Formula & Symmetry & Case & observed & Method & Remark & Result \\
\hline
Ba$_2$ZrSnO$_6$ & P4/mmm, tetragonal & - & BaZr0.5Sn0.5O3 (alloy, Pm-3m): band gap = 4.2 eV (UV-vis diffuse reflectance at room temperature) & DFT-HSE06 & - & calculated minimum direct band gap 4.290 eV \\
GaAl$_2$P$_3$ & P3m1, trigonal & uniaxial [0001] strain of +1.6% & - & DFT-PBEsol & - & calculated bandgap energy 1.37 eV \\
KIrSe$_2$ & R$\bar{3}$m, rhombohedral & in the unit cell of KIrS$_2$ & - & DFT-PBEsol & - & harmonic average of the effective mass of holes over crystal directions 0.661 m₀; modulus of rigidity (Hill average) 44.00 GPa; Young's modulus (Voigt–Reuss–Hill average) 116.8 GPa; C$_{11}$ 223.6 GPa; C$_{12}$ 93.55 GPa \\
ordered ZnSiP$_{0.5}$SbAs$_{0.5}$ & P1, triclinic & ordering with P1 symmetry, 50% of pairs unlike & - & PET-MAD-S 1.6 (machine-learned potential) & - & V/N 23.7 Å^3/atom \\
RuCa$_2$SbO$_6$ & C2/m & - & - & DFT-r2SCAN & - & largest local spin magnetic moment μ$_{spin}$ 0.817 Bohr magnetons \\
LiGaSe2 & I-42d & - & - & DFT-PBEsol & - & formation energy from the elements -0.88 eV/atom \\
alpha-MnMoO4-type chromium vanadate & - & under 4.5 GPa pressure & CrVO4 (CrVO4 type, Cmcm) at ambient pressure: ordered moment = 2.1 μB (for Cr, neutron diffraction) & DFT-r2SCAN & - & largest local spin magnetic moment μ$_{spin}$ 2.757 Bohr magnetons \\
Co$_4$InNi & P$\bar{6}$m2, hexagonal & - & - & PET-OMat-S (machine-learned potential) & - & C$_{44}$ 60.99 GPa; isotropic Poisson ratio (VRH) 0.325; longitudinal wave speed c$_L$ in a polycrystal 5.007 km/s; transverse acoustic velocity v$_T$ in polycrystalline form 2.551 km/s; θ$_D$ from the mean sound velocity 364.0 K \\
CaFeOS & P2$_1$, monoclinic & in the unit cell of CaFeOSe & - & GAM & - & magnetization M 0.00 μB/atom \\
MgTi$_3$Ir$_4$ & R$\bar{3}$m, rhombohedral & - & - & AM05 & doubtful: it includes the strain energy of another functional's geometry & formation energy from the elements -0.73 eV/atom \\
La6WO12 & R-3 & - & - & DFT-HSE06 & - & V/N 15.9 Å^3/atom \\
Nb$_4$Al & Fmmm, orthorhombic & uniaxial [001] strain of -0.75% & - & DFT-r2SCAN & - & V/N 17.5 Å^3/atom \\
FePt5 & C2/m & +2% biaxial strain in the (100) plane & - & PET-OMat-S (machine-learned potential) & - & V/N 15.4 Å^3/atom \\
CoNi$_5$Cu$_4$ & P4/mmm, tetragonal & - & - & SOGGA & doubtful & spin polarization around the Fermi energy -33.12 % \\
SrCaFeN$_2$ & C2/m, monoclinic & uniaxial [100] strain of -1.5% & - & AK13 & - & magnetization M 0.00 μB/atom \\
Sr$_2$LuBiO$_6$ & C2/m, monoclinic & (010) in-plane biaxial strain of +1.6%, no out-of-plane cell relaxation & - & DFT-PBEsol & doubtful & harmonic average of the effective mass of holes over crystal directions 1.322 m₀ \\
RuNi$_2$Ga & P4/mmm, tetragonal & in the unit cell of FeNi$_2$Ga & - & DFT (LDA) & doubtful & magnetization M 0.00 μB/atom \\
γ′-Pt$_3$Al & - & (110) in-plane biaxial strain of -0.8% & - & DFT (LDA) & - & electronic density of states near the Fermi level (within about 0.2 eV) 0.662 states/eV per atom; avg. Fermi velocity v$_F$ 3.865 10⁵ m/s; energy difference ΔE with respect to the unstrained lattice 2.626 meV per atom; direction-averaged in-plane stress σ$_{ip}$ (positive for tension) -3.729 GPa \\
ordered PdSe$_{0.5}$S$_{1.5}$ & P2$_1$, monoclinic & - & - & rVV10 & without LO-TO splitting & maximum zone-center phonon frequency (no LO-TO splitting) 430 cm^-1 \\
LiCd$_2$GaSe$_4$ & I$\bar{4}$2m, tetragonal & - & - & LAK & doubtful: it includes the strain energy of another functional's geometry & formation energy from the elements -0.94 eV/atom \\
SrBi$_2$TiO$_6$ & R3, rhombohedral & under 12 GPa pressure & - & DFT-HSE06 & - & m$_e$* 0.79 m₀ \\
Ag$_3$TiF$_7$ & Cm, monoclinic & - & - & DFT-PBEsol & - & mean distance d$_{avg}$ of the 6 nearest atoms from the Ti site 1.878 Å \\
TiNb$_2$Ru$_4$Al & R3m, rhombohedral & ordering with R3m symmetry, 50% of pairs unlike & - & DFT-PBEsol & - & electronic density of states near the Fermi level (within about 0.4 eV) 0.524 states/eV per atom; total energy with respect to the R$\bar{3}$m configuration with 100% unlike-atom pairs 9.951 meV per atom \\
V$_2$RhPt & P4/mmm, tetragonal & - & - & DFT-r2SCAN & - & V/N 13.7 Å^3/atom \\